DFT results

In experiments on ZrF4 (P42/m), the volume is 12.04 Å³/atom (293 K, diffraction). According to SevenNet-0 (machine-learned potential), ZrF4 (space group Fdd2) (remark: doubtful: it relaxed to a cell whose proportions differ from the given one's by over 8%) has a V/N of 17 A^3/atom. At the MACE-MPA-0 (machine-learned potential) level, Ru2Co (space group P-62m) shows a V/N of 13 A^3/atom. At the HSE06 level, Fe5W3 (space group R32) shows a V/N of 14 A^3/atom. At the MACE-MPA-0 (machine-learned potential) level, Y3NiZn2Al3 (space group P-62m) shows a V/N of 20 A^3/atom. According to HSE06, AuCu4 (space group I4/m) has a V/N of 13 A^3/atom. According to r2SCAN+rVV10, Ba2Zr2AsP (space group Imma) has a V/N of 32 A^3/atom. At the SOGGA11 level, LaScZn4 (space group P6/mmm) shows a V/N of 22 A^3/atom. At the r2SCAN+rVV10 level, HfAl2Mn3 (space group P4/mmm) shows a V/N of 15 A^3/atom. At the WC level, Ba2CaO3 (space group Immm) shows a V/N of 18 A^3/atom. According to PBEsol, BaCdCu2O4 (space group Cmmm) has a V/N of 16 A^3/atom. According to PET-OMAD-S (machine-learned potential), PdAgZn (space group I4mm) has a V/N of 15 A^3/atom. At the r²SCAN level, ordered Na0.5Li1.5S (space group P-4m2) shows a V/N of 17 A^3/atom. At the SevenNet-0+D3(BJ) (machine-learned potential) level, Lu3ScS4F4 (space group I4mm) shows a V/N of 15 A^3/atom. At the PET-OMat-S (machine-learned potential) level, zinc orthostannate (space group I-42m) shows a V/N of 15 A^3/atom. At the HSE06 level, RbKLaYO4 (space group P2/m) shows a V/N of 18 A^3/atom. At the SCAN0 level, Cs2SnCl4I2 (space group I4/mmm) shows a V/N of 36 A^3/atom.